compound  symmetry  system  functional  result  measured
ZrSe3  P21/m  -  r²SCAN+D3(BJ)  lattice parameter along the a axis 5.426 Å; length of lattice vector b 3.759 Å; c-axis length 9.474 Å; cell angle beta (conventional cell) 97.45 degrees  a = 5.415, b = 3.753 Å (monoclinic quasi-1D ZrSe3, 300 K, powder XRD, on the paper's own axes)
GaMgN  P4/nmm  -  PBEsol  lattice parameter along the a axis 3.170 Å; c-axis length 7.455 Å; calculated density 4.789 g/cm^3; average nearest-neighbour interatomic distance 1.955 Å; shortest nearest-neighbor distance 1.860 Å  -
CdZn3S2Se2  P3m1  In substituting for Zn (site 1 of 3), 16.7% In  PBEsol  lattice parameter along the a axis 3.963 Å; c-axis length 13.61 Å; average bond length at the dopant site (4 nearest neighbors) 2.712 Å; volumetric strain based on volume per atom 4.721 %  -
NaPd3  I4/mmm  -  PBEsol  lattice parameter along the a axis 3.939 Å; c-axis length 7.909 Å; calculated density 9.261 g/cm^3; average nearest-neighbour interatomic distance 2.786 Å; shortest nearest-neighbor distance 2.786 Å  -
AlAs₃Ga₂  P3m1  -  PBE  lattice parameter along the a axis 4.061 Å; c-axis length 9.943 Å  -
Co₂IrNi  P3m1  -  PBEsol  lattice parameter along the a axis 2.583 Å; c-axis length 16.12 Å  -
PdCo2  P-3m1  -  PBE  lattice parameter along the a axis 2.629 Å; c-axis length 6.301 Å; calculated density 9.875 g/cm^3; average nearest-neighbour interatomic distance 2.495 Å; shortest nearest-neighbor distance 2.427 Å  -
black As  -  -  r²SCAN+D3(BJ)  lattice parameter along the a axis 3.650 Å; length of lattice vector b 11.08 Å; c-axis length 4.614 Å; calculated density 5.333 g/cm^3; average nearest-neighbour interatomic distance 2.472 Å; mean interlayer distance 5.542 Å  a = 3.65, b = 11, c = 4.47 Å (diffraction, on the paper's own axes), density 5.577 g/cm³ (arsenolamprite, X-ray density)